r2SCAN meta-GGA gives Ba4Zr3O10 (I4/mmm) (remark: without LO-TO splitting) a highest phonon wavenumber at q = 0 (without LO–TO splitting) of 697 1/cm.

r2SCAN meta-GGA predicts that Mo4Ti (R-3m, no. 166) (at the lattice parameters of CrMo4) (remark: without LO-TO splitting) has a highest phonon wavenumber at q = 0 (without LO–TO splitting) of 305 1/cm.

PET-OMAD-S (machine-learned potential) gives PdV (P4/mmm, no. 123) (remark: without LO-TO splitting) a highest phonon wavenumber at q = 0 (without LO–TO splitting) of 245 1/cm.

HSE06+D3 gives InSiS3 (P-31m, no. 162) (remark: without LO-TO splitting) a highest phonon wavenumber at q = 0 (without LO–TO splitting) of 606 1/cm.

GGA-PBEsol gives AlCu2 (Cmc21, no. 36) (remark: without LO-TO splitting) a highest phonon wavenumber at q = 0 (without LO–TO splitting) of 338 1/cm.

r2SCAN meta-GGA gives Cu2SnS3 (Imm2) (-2% biaxial strain in the (001) plane) (remark: without LO-TO splitting) a highest phonon wavenumber at q = 0 (without LO–TO splitting) of 359 1/cm.

PET-MAD-S 1.6 (machine-learned potential) gives Cd4SSeTe2 (R3m, no. 160) (-0.5% biaxial strain parallel to (0001)) (remark: without LO-TO splitting) a highest phonon wavenumber at q = 0 (without LO–TO splitting) of 265 1/cm.

Measurements on unstrained PbTe (rocksalt, Fm-3m) find a highest zone-centre phonon of 25.81 cm⁻¹ (single crystal, 100 K, inelastic neutron scattering). GGA-PBEsol predicts that PbTe (P63/mmc, no. 194) (under uniaxial strain of +1.6% in the [11-20] direction) (remark: without LO-TO splitting) has a highest phonon wavenumber at q = 0 (without LO–TO splitting) of 107 1/cm.